First-principles data

PBEsol run on Hf2PbBaO6 [P4/mmm] (remark: doubtful) finished: harmonic average of the effective mass of holes over crystal directions = 1.594 m₀
PBEsol run on Ag3I2Br [P-6m2] finished: calculated band gap = 0.5 eV
PBE run on ordered Al0.75In0.25N [Pm-3m], pressure: 9 GPa (remark: doubtful) finished: harmonic average of the effective mass of holes over crystal directions = 0.411 m₀
r²SCAN+rVV10 run on GeBiSbTe4 [R-3m] finished: cell volume per atom = 32 Å^3/atom
r2SCAN run on Zn4Co3FeO8 [Cm] finished: maximum atom-resolved spin moment = 3.630 μB
PET-OMat-S (machine-learned potential) run on SnSi2Ge3 [P3m1], -1.6% biaxial strain in the (11-20) plane finished: E_strain = 5.226 meV per atom, ⟨σ_∥⟩ (tension positive) = -2.146 GPa
LDA run on Nb2HfCN2 [P3m1] finished: cell volume per atom = 11 Å^3/atom
PBEsol run on AuPt [P4/mmm] finished: density ρ = 20.29 g/cc, ⟨d_NN⟩ = 2.810 Å
SevenNet-0 (machine-learned potential) run on YLa5O9 [P3m1] finished: frequency of the lowest Γ-point optical mode (negative values denote imaginary frequencies) = 42.61 cm-1
r2SCAN run on α-NiS, ε_biax = +1.2% in the (0001) plane (remark: without LO-TO splitting) finished: top zone-centre optical mode = 291 cm-1; vs measured: unstrained NiS (R3m): highest zone-centre phonon = 370 cm⁻¹ (Raman)
PBEsol run on YAlO3 [Imma], -1.5% uniaxial strain along [100] finished: calculated min. direct gap = 4.356 eV
r2SCAN run on Pb2TiHfO6 [P4/mmm] finished: harmonic average of the effective mass of holes over crystal directions = 0.473 m₀
PBEsol run on ordered Hf0.5Ti0.5O2 [C2/m], ε_biax = +1.2% in the (001) plane finished: cell volume per atom = 13 Å^3/atom
PBE run on MnKRbF4 [I4mm], ε_biax = -1.5% in the (100) plane finished: CBM effective mass = 0.52 m₀
LDA run on VS2, free-standing 2D crystal, +3% in-plane uniaxial strain perpendicular to the shortest lattice vector (remark: doubtful) finished: E_strain = 7.448 meV per atom
PBE run on AlN, sheet finished: electron affinity χ = 2.4 eV